Computed values

1. Mn2Ir3Au3 (space group P-4m2), on the lattice of Mn2Co3Au3: GGA-PBE average DOS within approximately ±0.2 eV of the Fermi level 0.758 states/eV per atom, DOS spin polarization near E_F 42.74 %, largest on-site spin moment 3.844 Bohr magnetons
2. PdZrP2 (space group P4/nmm): r²SCAN average DOS within approximately ±0.2 eV of the Fermi level 0.496 states/eV per atom
3. orthorhombic nickel germanide (space group Pnma): LDA average DOS within approximately ±0.2 eV of the Fermi level 0.302 states/eV per atom
4. yttrium copper cobalt phosphide YCuCoP2 (space group I-4m2), uniaxially strained by -4.5% along [001]: PW91 average DOS within approximately ±0.2 eV of the Fermi level 0.360 states/eV per atom
5. FeCoNi2 intermetallic (space group C2/m): LDA (remark: doubtful) average DOS within approximately ±0.2 eV of the Fermi level 1.250 states/eV per atom
6. nickel indium antimonide Ni2InSb (space group Pmn21), applied [001]–[010] shear of +3.6%: GGA-PBEsol (remark: doubtful: the k-mesh, or the interpolation on it, may be too coarse) average DOS within approximately ±0.2 eV of the Fermi level 0.385 states/eV per atom
7. TiNbRu4Al2 intermetallic (space group R-3m), +1% equibiaxial strain in (0001): r²SCAN average DOS within approximately ±0.2 eV of the Fermi level 0.538 states/eV per atom, strain energy E_s 3.545 meV/atom, average of the two in-plane principal stresses (tension taken as positive) 3.877 GPa
8. C1 Hf1 N2 Nb2 (space group P3m1), +3% equibiaxial strain in (0001): LDA average DOS within approximately ±0.2 eV of the Fermi level 0.387 states/eV per atom, strain energy E_s 29.82 meV/atom, average of the two in-plane principal stresses (tension taken as positive) 14.30 GPa
9. niobium tin selenide NbSnSe4, sheet: RPBE average DOS within approximately ±0.2 eV of the Fermi level 0.504 states/eV per atom
10. antimony thiophosphate (space group P3m1): LDA average DOS within approximately ±0.2 eV of the Fermi level 0.491 states/eV per atom
11. AuSn2 intermetallic (space group I4/mmm), (001)-plane biaxial strain: -3.6%, cell clamped out of plane: GGA-PBE average DOS within approximately ±0.2 eV of the Fermi level 0.340 states/eV per atom, mean Fermi speed 9.947 10⁵ m/s, strain energy E_s 27.44 meV/atom, average of the two in-plane principal stresses (tension taken as positive) -5.393 GPa
12. Cu6GaPb intermetallic (space group Pmm2), uniaxially strained by -2% along [100]: r²SCAN average DOS within approximately ±0.2 eV of the Fermi level 0.278 states/eV per atom
13. Co1 Ge2 Pd3 Si2 (space group Pm): GGA-PBEsol average DOS within approximately ±0.2 eV of the Fermi level 0.294 states/eV per atom
14. CaCu5-type ThIr5: GGA-PBEsol average DOS within approximately ±0.2 eV of the Fermi level 1.080 states/eV per atom
15. barium strontium silicide Ba2SrSi6 (space group P-3m1): GGA-PBEsol average DOS within approximately ±0.2 eV of the Fermi level 0.311 states/eV per atom
16. tetragonal molybdenum monoboride, -1.6% equibiaxial strain in (001): GGA-PBE (remark: doubtful: the average over energy may be far from the value at the Fermi level itself, and can even change the other way) average DOS within approximately ±0.2 eV of the Fermi level 0.312 states/eV per atom
17. WMo intermetallic (space group R3), -2.4% equibiaxial strain in (10-10): r²SCAN average DOS within approximately ±0.2 eV of the Fermi level 0.454 states/eV per atom, strain energy E_s 26.75 meV/atom, average of the two in-plane principal stresses (tension taken as positive) -10.93 GPa
18. tungsten titanium oxide WTiO4 (space group Cmmm), at p = 4 GPa: GGA-PBEsol average DOS within approximately ±0.2 eV of the Fermi level 0.571 states/eV per atom
19. C1 N1 Ti2 (space group R-3m), +2.25% equibiaxial strain in (0001): LDA average DOS within approximately ±0.2 eV of the Fermi level 0.319 states/eV per atom, mean Fermi speed 6.004 10⁵ m/s, strain energy E_s 17.92 meV/atom, average of the two in-plane principal stresses (tension taken as positive) 13.36 GPa
20. rhombohedral bismuth, -1.5% equibiaxial strain in (0001): r²SCAN average DOS within approximately ±0.2 eV of the Fermi level 0.089 states/eV per atom, strain energy E_s 3.288 meV/atom, average of the two in-plane principal stresses (tension taken as positive) -0.940 GPa
21. TaTiAl6 intermetallic (space group P-6m2): optB88-vdW average DOS within approximately ±0.2 eV of the Fermi level 0.595 states/eV per atom
22. In3AlNSb3 (space group Pmm2), +1% biaxial strain in the (001) plane, other dimensions held: SCAN average DOS within approximately ±0.2 eV of the Fermi level 0.167 states/eV per atom
23. palladium nickel germanide PdNi3Ge4 (space group Pm), uniaxially strained by -1% along [100]: GGA-PBEsol average DOS within approximately ±0.2 eV of the Fermi level 0.321 states/eV per atom, strain energy E_s 0.739 meV/atom, stress along the uniaxial loading direction (positive for tension) -1.526 GPa
24. indium lead nitride InPb2N (space group P63/mmc): GGA-PBE average DOS within approximately ±0.2 eV of the Fermi level 0.451 states/eV per atom
25. FeB (space group Pnma), -4.5% uniaxial strain along [100], other dimensions held: MS2 average DOS within approximately ±0.2 eV of the Fermi level 0.500 states/eV per atom, DOS spin polarization near E_F -68.58 %, largest on-site spin moment 1.134 Bohr magnetons; vs observed: unstrained FeB (Pnma): ordered moment 1.1 μB (for Fe, 4 K, magnetisation)
26. Nb1 S1 Se3 Sn1, sheet, with the lattice vectors of VSnSSe3: GGA-PBE average DOS within approximately ±0.2 eV of the Fermi level 0.453 states/eV per atom
27. alabandite (manganese(II) sulfide), with the lattice vectors of MnSe: LDA (remark: doubtful) average DOS within approximately ±0.2 eV of the Fermi level 0.604 states/eV per atom
28. hafnium zirconium nitride Hf3Zr2N5 (space group C2/m), +4.5% equibiaxial strain in (001): GGA-PBE average DOS within approximately ±0.2 eV of the Fermi level 0.334 states/eV per atom, strain energy E_s 69.60 meV/atom, average of the two in-plane principal stresses (tension taken as positive) 19.66 GPa
29. ScNbGa2 (space group Pmmm): RPBE average DOS within approximately ±0.2 eV of the Fermi level 0.651 states/eV per atom, mean Fermi speed 3.920 10⁵ m/s
30. Zr2In3Al3 intermetallic (space group P-4m2): r²SCAN average DOS within approximately ±0.2 eV of the Fermi level 0.494 states/eV per atom
31. C1 N4 Ti2 W3 (space group P3m1), -0.5% equibiaxial strain in (0001): revPBE average DOS within approximately ±0.2 eV of the Fermi level 0.390 states/eV per atom
32. PdAgCu2 intermetallic (space group P4/mmm): GGA-PBEsol average DOS within approximately ±0.2 eV of the Fermi level 0.289 states/eV per atom